Simulation summary

BaSb [P63/mmc, No. 194] was studied in PET-MAD-S 1.6 (machine-learned potential), where its energy relative to the P-62m phase equals 361.5 meV per atom.
Within GGA-PBEsol, EuAgGa3 [I4mm] (remark: not the ground state) is found to have a magnetic moment of 1.37 Bohr magnetons per atom.
Lu2STe [R3m, No. 160] was studied in HSEsol+SOC, where its calculated energy band gap equals 0.00 eV.
IrO6Sr2Zr [C2/m, No. 12] (at 4 gigapascals) was studied in GGA-PBEsol, where its density of states within about 0.2 eV of the Fermi energy equals 0.495 states/eV per atom, its spin polarization ratio near the Fermi energy equals -23.03 % and its largest atomic spin magnetic moment equals 0.315 μ_B.
AlCo4Mn3 [Cmmm, No. 65] ((001) in-plane biaxial strain of +2.25%) was studied in GGA-PBEsol, where its calculated energy band gap equals 0.00 eV.
MoTi4N5 [I4/mmm] was studied in HSE, where its compression modulus equals 324 GPa.
EuLiP [P63/mmc, No. 194] was studied in SCAN+rVV10, where its density of states within about 0.2 eV of the Fermi energy equals 1.159 states/eV per atom, its spin polarization ratio near the Fermi energy equals 100 % and its largest atomic spin magnetic moment equals 6.628 μ_B.
Within GGA-PBEsol, Sr2FeIr4Ge3 [P-4m2] (+1.5% uniaxial strain along [110]) is found to have a cell volume per atom of 18.3 Å^3/atom.
Cd3MgSe5Sn [R3m, No. 160] was studied in PET-OMat-S (machine-learned potential), where its ΔH_f equals -0.61 eV atom⁻¹.
wurtzite-stannite Cu2MgS4Si ((001) in-plane biaxial strain of -1%) was studied in SevenNet-l3i5 (machine-learned potential), where its strain energy per atom equals 1.476 meV per atom and its ⟨σ_∥⟩ (tension positive) equals -1.255 GPa.
AgCl6FrKLu [F-43m, No. 216] was studied in HSE, where its calculated lowest direct bandgap equals 5.552 eV and its optical transition energy (median) equals 10.75 eV.
L12 PtNi3 [Pm-3m] (+3.6% shear strain between [110] and [001]) was studied in MVS, where its power reflection coefficient at 589 nm equals 69.17 %, its index of refraction n for 589 nm light equals 2.512, its imaginary part of the refractive index at 589 nm equals 4.501, its index of refraction n for 193 nm light equals 1.269 and its imaginary part of the refractive index at 193 nm equals 1.637.
Within N12, Cl2KTl [R-3m, No. 166] is found to have a ΔH_f of -1.43 eV atom⁻¹.
Bi4S7Sn [P-3m1, No. 164] was studied in SCAN+rVV10, where its cell volume per atom equals 25.8 Å^3/atom.
Sr3CaO [Pm-3m] was studied in vdW-DF2, where its cell volume per atom equals 34.1 Å^3/atom.
CdHgMg2Te4 [I-4, No. 82] (+3% biaxial strain parallel to (001), zero out-of-plane strain) was studied in DD-RSH-CAM, where its calculated energy band gap equals 1.76 eV.
CaMgHg2Zn3S7 [Cm] (at 1.5 GPa) was studied in GGA-PBEsol, where its calculated energy band gap equals 1.36 eV.
Pu3Al [P4mm] (+3.6% biaxial strain in the (001) plane, other dimensions held) was studied in GGA-PBEsol, where its density of states within about 0.4 eV of the Fermi energy equals 2.724 states/eV per atom, its largest atomic spin magnetic moment equals 3.951 μ_B and its ⟨σ_∥⟩ (tension positive) equals 5.994 GPa.
HfNi2Ru4Zn [Amm2, No. 38] ((001) in-plane biaxial strain of -1.5%) was studied in r2SCAN+rVV10, where its density of states within about 0.2 eV of the Fermi energy equals 0.865 states/eV per atom, its strain energy per atom equals 6.558 meV per atom and its ⟨σ_∥⟩ (tension positive) equals -5.247 GPa.
InScTe3 [Cmc21, No. 36] was studied in HSE06+D3, where its maximum first-shell bond length around tellurium equals 2.981 Å.
Within QSGW, Mg4RbSb3 [P4/mmm, No. 123] (+1% uniaxial deformation along [001]) is found to have a calculated energy band gap of 1.62 eV.
Ti3MoC3N [R3m] was studied in GGA-PBEsol, where its c33 equals 537.4 GPa, its c44 equals 222.6 GPa, its VRH Poisson's ratio equals 0.219, its polycrystalline longitudinal elastic wave velocity v_l equals 9.672 km s⁻¹, its polycrystalline transverse sound velocity equals 5.802 km s⁻¹ and its Debye temperature from elastic wave velocities equals 893.4 K.
Within PET-OMat-S (machine-learned potential), Co4Ge3Hf [I4/mmm, No. 139] is found to have a cell volume per atom of 13.0 Å^3/atom.
Ag3La3Sb4 [I-43d, No. 220] was studied in PET-OMat-S (machine-learned potential), where its ΔH_f equals -0.79 eV atom⁻¹.
Within r²SCAN, In3Ni2 [P-3m1, No. 164] (-1.5% uniaxial deformation along [11-20]) is found to have a lattice parameter a of 4.383 Å, a c lattice constant of 5.330 Å, a ρ of 8.743 g/cm3, a mean NN distance of 2.629 Å, a shortest Ni–neighbor distance in the first coordination shell of 2.622 Å and a maximum first-shell bond length around nickel of 2.982 Å. Experiment gives unstrained In3Ni2 (P-3m1) a = 4.39 Å (experimental value quoted from a crystallographic compilation).
Mg2Y3 [P4/mmm, No. 123] was studied in HSE (remark: doubtful: it includes the strain energy of another functional's geometry), where its ΔH_f equals -0.11 eV atom⁻¹.
Within r2SCAN-L, GeSe2 [R-3m, No. 166] (at the lattice parameters of HfSe2) is found to have a density of states within about 0.2 eV of the Fermi energy of 0.308 states/eV per atom and an average band velocity magnitude at E_F of 2.259 10⁵ m/s.
Within r2SCAN+D3(BJ), thiourea (CH4N2S) [Pnma] is found to have an electron effective mass of 1.45 m_0.
Ca8Co [Fm-3m, No. 225] was studied in PET-OMat-S (machine-learned potential), where its polycrystalline longitudinal elastic wave velocity v_l equals 3.966 km s⁻¹, its polycrystalline transverse sound velocity equals 1.955 km s⁻¹ and its Debye temperature from elastic wave velocities equals 194.6 K.
Within GGA-PBEsol, Ba3GeO5 [P-43m] (remark: doubtful) is found to have a direction-averaged hole mass m_h (harmonic mean) of 1.000 m_0.
CoCu2Ni2Rh [Cm, No. 8] was studied in MACE-MPA-0 (machine-learned potential) (remark: without LO-TO splitting), where its highest optical phonon frequency at Γ equals 257 1/cm.
Within GGA-PBEsol, double perovskite Ba2MgWO6 [Fm-3m] is found to have a G_VRH of 81.79 GPa, an aggregate Young's modulus Y (VRH) of 204.4 GPa, a c11 of 224.4 GPa, a c12 of 91.57 GPa and a c44 of 94.03 GPa.